CaB$_2$SnO$_6$ (R-3) was studied in SevenNet-0 (machine-learned potential), where its mean atomic volume equals 11.4 A^3/atom. Experimentally, it has a volume of 10.96 Å³/atom (diffraction). Sc5FeZn4 (P4/mmm) was studied in HSE (remark: doubtful: it includes the strain energy of another functional's geometry), where its E$_f$ equals -0.25 eV atom⁻¹. Within r²SCAN+rVV10, a (10-10) slab of Ba-Au compound BaAu$_5$ (P6/mmm) (4.0 Å film) is found to have a WF of 4.74 eV. A (010) slab of BaRh$_2$Si$_2$ (barium rhodium silicide) (P2$_1$/c) (6.6 Å film) was studied in GGA-PBEsol, where its surface energy equals 1.40 J m⁻². Within HISS, the ordered AlP$_{0.6}$Sb$_{0.4}$ (100) surface (Imm2) (8.1 Å film) is found to have an electron affinity (EA) of 4.04 eV. Within r²SCAN, a (001) slab of Ti-Au compound Ti$_2$Au (I4/mmm) (11.1 Å film) is found to have a DOS within ~0.2 eV of E$_F$ of 1.560 states/eV per atom. Within HSE12s+SOC, a neutral titanium vacancy (6-fold site) in Ti$_6$AuAs$_2$ (titanium gold arsenide) (P31m) (27-atom cell) is found to have a DOS within ~0.4 eV of E$_F$ of 0.621 states/eV per atom. Within GGA-PBEsol, a (100) slab of Sc-Pd-Au compound ScPd$_4$Au$_3$ (I4/mmm) (4.1 Å film) (remark: doubtful) is found to have a DOS within ~0.2 eV of E$_F$ of 0.404 states/eV per atom. Within r²SCAN, a neutral Ag-on-Cu antisite in Sc4Pt2AgCu (R-3m) (32-atom cell) is found to have a DOS within ~0.4 eV of E$_F$ of 0.634 states/eV per atom. the hexagonal Gd$_2$O$_3$ (11-20) surface (3.7 Å film) was studied in r²SCAN, where its largest atomic spin magnetic moment equals 6.754 Bohr magnetons. Within HSE03, a (11-20) slab of Co-Au-Ag-Sn compound CoAuAgSn$_2$ (P3m1) (4.3 Å film) (remark: doubtful) is found to have an electron spin polarization in an energy window around E$_F$ of 4.31 %. A (11-20) slab of Sr-Ir-Cu-Zn compound SrIrCuZn (R3m) (4.3 Å film) was studied in optB88-vdW, where its WF equals 3.93 eV. Within rev-vdW-DF2, the orthorhombic WP$_2$ (100) surface (6.3 Å film) is found to have a DOS within ~0.2 eV of E$_F$ of 0.633 states/eV per atom. Within DFT-LDA, a neutral Li interstitial in CoC6N6H3 (P-31m) (32-atom cell, from the pure elements) (remark: doubtful: it includes the strain energy of another functional's geometry) is found to have a ΔE$_f$ of -0.43 eV. Within BEEF-vdW, a neutral antimony vacancy in ordered AlAs$_{0.75}$Sb$_{0.25}$ (I2$_1$2$_1$2$_1$) (32-atom cell, from the pure elements) (remark: doubtful: it includes the strain energy of another functional's geometry) is found to have a ΔE$_f$ of 2.90 eV. Within GGA-PBEsol, the Mg-Ru-Pt compound Mg$_2$RuPt$_9$ (P4/mmm) is found to have a DOS within ~0.4 eV of E$_F$ of 0.960 states/eV per atom. Within MACE-MPA-0+D3(BJ) (machine-learned potential), SiS$_2$ (P4$_2$/nmc) is found to have a c$_{44}$ of 11.77 GPa and a ν$_{VRH}$ of 0.266. TiCu2Al (Fm-3m) was studied in AM05, where its DOS within ~0.4 eV of E$_F$ equals 0.466 states/eV per atom. MoKRbCl$_4$Br$_2$ (C2) was studied in r²SCAN, where its mean atomic volume equals 29.5 A^3/atom. Within optB86b-vdW, the (10-10) surface of Rh7Co2 (P-31m) (7.9 Å film) (remark: not the ground state) is found to have a DOS within ~0.2 eV of E$_F$ of 1.718 states/eV per atom, an electron spin polarization in an energy window around E$_F$ of 1.73 % and a largest atomic spin magnetic moment of 1.874 Bohr magnetons. Within r²SCAN+SOC, the (110) surface of Hf4Zr3Ti (Pmn21) (10.6 Å film) (remark: doubtful: it includes the strain energy of another functional's geometry) is found to have a surface energy of 2.04 J m⁻². Within GGA-PBEsol, a neutral N vacancy (site 4 of 8) in InAl3N4 (Pm) (32-atom cell, from the pure elements) is found to have a ΔE$_f$ of 3.37 eV. the HgRb$_2$GeSe$_4$ (100) surface (I-4) (11.6 Å film) was studied in r²SCAN, where its electron affinity (EA) equals 3.80 eV. Oxygen-site arsenic (2-fold site) in InSeO3F (P21/m, #11) (1 in every 12 substituted) was studied in GGA-PBEsol, where its substitutional energy equals 4.60 eV.